Calculated properties

Q: What does GGA-PBE give for ordered Hf0.25Zr0.5Ti0.25N (Imma) (Imma order with 46% unlike pairs)?
A: The formation energy from the elements is -1.73 eV atom⁻¹.

Task: estimate the r²SCAN result for face-centered cubic gold.
Answer: DOS within ~0.2 eV of EF 0.280 states/eV per atom and average vF 13.88 10⁵ m/s

Q: What does r²SCAN give for ordered AlP0.8As0.2 (I-4) (-2% biaxial strain in the (001) plane)?
A: The electron effective mass m* is 0.32 mₑ.

Q: What does RPBE give for rock-salt InN (Fm-3m) (+2.4% biaxial strain in the (001) plane, other dimensions held)?
A: The minimum optical phonon frequency ω_min at the Γ point (imaginary modes negative) is 157.4 cm-1.

Task: estimate the PET-OMat-S (machine-learned potential) result for a two-dimensional (2D) nanosheet of carbon (-1.6% biaxial strain in its plane).
Answer: minimum optical phonon frequency ω_min at the Γ point (imaginary modes negative) 857.7 cm-1

Q: What does rev-vdW-DF2 give for Sn3Pb3C4Ge2 (P3m1)?
A: The lattice parameter a is 3.897 Å, the c-axis length is 19.82 Å, the density ρ is 7.460 g/cm³, the average nearest-neighbor distance ⟨dNN⟩ is 2.308 Å, the shortest Ge nearest-neighbour distance is 2.570 Å and the longest Ge–neighbour distance in the first coordination sphere is 2.800 Å.

Task: estimate the PBE+U result for Ba2LaMnO5 (P21).
Answer: maximum spin magnetic moment on a single atom 3.760 Bohr magnetons

Task: estimate the RPBE result for Si3P4 (P63/m) (at 4 GPa) (remark: doubtful: the gap is so narrow that the bands may be crossed or inverted).
Answer: calculated minimum direct band gap 0.067 eV

Q: What does HSE03 give for a two-dimensional (2D) nanosheet of SnAsSe3 (+2.4% uniaxial strain in its plane, at right angles to a shortest lattice vector) (remark: doubtful: the k-points may have missed a band edge, or a crossing of bands)?
A: The calculated electronic band gap is 0.97 eV.

Task: estimate the r²SCAN result for RuIrO4 (P-421m) (+3% biaxial strain in the (110) plane).
Answer: calculated electronic band gap 0.00 eV

Task: estimate the GGA-PBEsol result for MnNiP (P-62m).
Answer: DOS within ~0.2 eV of EF 0.597 states/eV per atom, spin polarization near the Fermi level -62.32 % and maximum spin magnetic moment on a single atom 2.168 Bohr magnetons

Experiment gives LuS (Fm-3m) a formation enthalpy of -416.6 kJ/mol, or -2.159 eV/atom (powder, 298 K, Knudsen effusion mass spectrometry with Gibbs-Duhem integration).
Task: estimate the GGA-PBE result for B1 lutetium monosulfide.
Answer: formation energy from the elements -1.90 eV atom⁻¹

Q: What does GGA-PBE give for hexagonal lanthanum oxide (P-3m1) (remark: doubtful)?
A: The electron effective mass m* is 1.49 mₑ.

Task: estimate the GGA-PBEsol result for GePbCSn (P3m1).
Answer: DOS within ~0.2 eV of EF 0.509 states/eV per atom and average vF 6.625 10⁵ m/s

Q: What does GGA-PBE give for 2H-aluminum phosphide (+2% uniaxial strain along [11-20])?
A: The mean atomic volume is 21.1 Å³/atom.

Q: What does PET-OMat-S (machine-learned potential) give for tantalum arsenide (I41md)?
A: The Hill shear modulus is 94.08 GPa, the Hill Young's modulus EH is 239.3 GPa, the elastic constant C11 is 276.9 GPa, the elastic constant C12 is 157.0 GPa, the elastic constant C13 is 119.2 GPa and the elastic constant C33 is 241.8 GPa.

Task: estimate the EAM (force field) result for Co5Pd (P-3m1) (remark: without LO-TO splitting).
Answer: highest-frequency Γ mode without LO–TO splitting 317 cm-1

Task: estimate the rev-vdW-DF2 result for Sn3Ge4Se4Te3 (R3m) (+2.4% biaxial strain in the (0001) plane).
Answer: calculated electronic band gap 0.19 eV

Q: What does GGA-PBEsol give for WCoCu (P3112) (on the lattice of WCoAl)?
A: The DOS within ~0.2 eV of EF is 1.007 states/eV per atom.

Q: What does PBE+U give for CuCoCrF6 (P42nm)?
A: The maximum spin magnetic moment on a single atom is 3.120 Bohr magnetons.

Task: estimate the GGA-PBEsol result for FeCo2 (R3m).
Answer: DOS within ~0.2 eV of EF 1.005 states/eV per atom, spin polarization near the Fermi level -34.07 % and maximum spin magnetic moment on a single atom 2.704 Bohr magnetons

Q: What does GGA-PBEsol give for zirconium silicate (P2)?
A: The ⟨d⟩ from the Zr site to its 4 NNs is 1.948 Å.

Q: What does PBE+D3(BJ) give for ordered Ga0.5Al0.5As0.5Sb0.5 (P3m1) (-1% biaxial strain in the (0001) plane)?
A: The calculated minimum direct band gap is 0.337 eV.

Task: estimate the r²SCAN result for AgNiPbO4 (Imma).
Answer: total magnetic moment per atom 0.14 μB/atom